First-principles data

Q: What does MACE-MPA-0 (machine-learned potential) give for YOs4P12 (Im-3)?
A: The ΔHf is -0.59 eV atom⁻¹.

Task: estimate the LDA result for zinc-blende mercury(II) selenide (F-43m, no. 216) (-2.4% biaxial strain in the (111) plane) (remark: without LO-TO splitting).
Answer: highest-frequency Γ mode without LO–TO splitting 148 cm⁻¹
In the lab, unstrained HgSe (F-43m) shows a highest zone-centre phonon of 132 cm⁻¹ (far-infrared reflectivity).

Task: estimate the PET-OMAD-S (machine-learned potential) result for TaMo3C4 (Cmmm, no. 65).
Answer: arithmetic mean of the Voigt and Reuss shear moduli 136.2 GPa and Young's modulus E in the Hill approximation 358.4 GPa

Q: What does rVV10 give for PbBr2 (R-3m) (started as R-3m (form 2))?
A: The atomic volume is 35.5 Å³ per atom.
Measurements on PbBr2 (Pnma) find a volume of 30.34 Å³/atom (diffraction).

Q: What does PBE give for a sheet of MnPS3 (remark: not the ground state)?
A: The largest single-site spin moment (m_max) is 4.417 μB.

Q: What does MACE-MPA-0 (machine-learned potential) give for CoNi2Cu4 (Imm2, no. 44)?
A: The ΔHf is 0.08 eV atom⁻¹.

Task: estimate the PBE result for Fe5Co4Pd (P4/mmm, no. 123) (-2% biaxial strain in the (001) plane).
Answer: theoretical bandgap 0.00 eV

Q: What does PBEsol give for LaAg2 (P6/mmm, no. 191) (remark: without LO-TO splitting)?
A: The highest-frequency Γ mode without LO–TO splitting is 153 cm⁻¹.

Task: estimate the LDA result for Ti3NbO8 (P2/m, no. 10) (remark: doubtful: it includes the strain energy of another functional's geometry).
Answer: ΔHf -3.29 eV atom⁻¹

Q: What does PBE give for Ga2Al2N3As (P3m1, no. 156) (+1% uniaxial strain along [11-20])?
A: The average Poisson strain is -0.212 %.

Q: What does LDA give for AuCuO (Cmme, no. 67) (at 1.5 GPa) (remark: doubtful: the gap is so narrow that the bands may be inverted)?
A: The hole effective mass (harmonic mean over directions) is 0.081 m_0.

Q: What does HSEsol give for Al3NAs2 (I-4m2, no. 119)?
A: The theoretical bandgap is 0.97 eV.